compound  space group  case  method  result  lab value
Sr$_2$RhCuO$_6$  -  (100) slab, roughly 10 angstroms thick  PBEsol  work function 5.23 eV  -
UO3  Pm-3m  -  HSE06  calculated band gap 3.25 eV  band gap 2.17 eV (experimental value quoted from Idriss)
SrV$_3$O$_7$  Pmmn  -  r2SCAN  largest spin moment on one atom 0.779 μB  -
Zr$_3$AlS  Cmcm  neutral native Al interstitial (Al$_{\mathrm{i}}$), supercell of 30 atoms  r2SCAN  largest shift of a host atom 1.312 Å  -